Computed values

Y3IrGa3Ge2 [P-62m] was studied in r2SCAN meta-GGA, where its computed band gap Eg equals 0.0 eV. Within HSE06 hybrid DFT, cadmium diarsenate [#15] is found to have a computed band gap Eg of 3.7 eV. Ag2S3 [#43] was studied in HSE06 hybrid DFT, where its computed band gap Eg equals 2.0 eV. Ba16Cu32O31S [#44] was studied in HSE06 hybrid DFT, where its computed band gap Eg equals 2.6 eV. RbSbS3 [#4] was studied in HSE06 hybrid DFT, where its computed band gap Eg equals 2.5 eV. In experiments on Ba2CdB6O12 (R-3), the band gap is 4.59 eV (powder, UV-vis-NIR diffuse reflectance). Within r2SCAN meta-GGA, Ba2CdB6O12 [#148] is found to have a computed band gap Eg of 5.1 eV. Within TASK, La3YO6 [R-3] is found to have a computed band gap Eg of 5.8 eV. Tl3(CO3)F [#4] was studied in r2SCAN+rVV10, where its computed band gap Eg equals 3.0 eV.